First-principles data

[HSEsol] RbLaS2 (R-3m): formation energy = -1.81 eV per atom
[r2SCAN] KCu2O3 (I4_1/amd): largest atomic moment = 0.14 μB, magnetisation = 0.00 T, size of the spin polarisation at Fermi level = 0.0 %
[HSE06] Rb2KAu3P2 (R-3m): calculated band gap = 1.77 eV
[r²SCAN+U] Li2V5F12 (R-3) (remark: the magnetic order is undecided): net magnetic moment = 0.16 μB per atom
[diffusion Monte Carlo on cohesion (with LDA's fixed nodes, against r²SCAN)] Sc2SeS2 (Immm): correction by diffusion Monte Carlo to the cohesive energy = -0.12 eV per atom
[PBE] AgPaO3 (I4_1/amd): density = 7.41 g/cm³, energy above competing phases = 88 meV/atom, cohesive energy = 6.21 eV/atom
[r2SCAN] NaPt2Al (P63/mmc): formation energy = -0.55 eV per atom
[HSE06] Cs16Lu5Al11O32 (P1): volume = 19.0 Å³ per atom
[r2SCAN] copper(I) ferrite (I-4m2): largest atomic moment = 3.53 μB, magnetisation = 0.00 T, lead of parallel spins over the best other order = -330.1 meV per magnetic atom [experiment: CuFeO2 (delafossite, rhombohedral, R-3m): saturation moment per atom 1.25 μB (powder, in a saturating field, 8 K, pulsed-field magnetization); CuFeO2 (R-3m): ordered moment 4.4 μB (for Fe, by neutron diffraction)]
[PBE] K2ZrSe3 (Cmc21): volume = 33.7 Å³ per atom
[r2SCAN] Sr2MnMoO6 (I4/mmm): largest atomic moment = 3.53 μB, magnetisation = 0.37 T, size of the spin polarisation at Fermi level = 59 %, lead of parallel spins over the best other order = 14 meV per magnetic atom [experiment: Sr2MnMoO6 (P21/c): ordered moment 4.17 μB (for Mn, 1.8 K, neutron powder diffraction)]
[r2SCAN] KSrIr4Ge4 (P4/mmm), spin-restricted: volume = 19.8 Å³ per atom